v2-sregTM gives a (110) slab of Pt2Mo (Immm, no. 71) (13.5 Å thin film) a work function of 5.24 eV. WC gives a (001) slab of Al2Pt8Rh (C2/m, no. 12) (17.7 Å thin film) a work function of 4.83 eV. r²SCAN+D3(BJ) predicts that a sheet of NbSeTe (R3m) (1 layer) (remark: doubtful) has a work function of 5.43 eV. optB86b-vdW predicts that a sheet of Ga2Mn2Se5 (P-3m1, no. 164) (2-layer) (remark: not the ground state) has a work function of 4.22 eV. DFT (LDA) gives the (001) surface of Ta10W (C2/m) (12.3 Å film) a work function of 3.75 eV. DFT-r2SCAN predicts that a (010) slab of iridium monosilicide (IrSi) (P21/c, no. 14) (11.4 Å thin film) has a work function of 4.75 eV. Experimentally, IrSi (Pnma) has a work function of 5.08 eV (photoemission in UHV). DFT-PBEsol gives a (111) slab of potassium hexabromoiridate(IV) (K2IrBr6) (Fm-3m, no. 225) (5.9 Å thin film) a work function of 5.83 eV. DFT-r2SCAN gives a (110) slab of Rh5Mg4Ge (P4/mmm, no. 123) (4.3 Å thin film) a work function of 4.13 eV.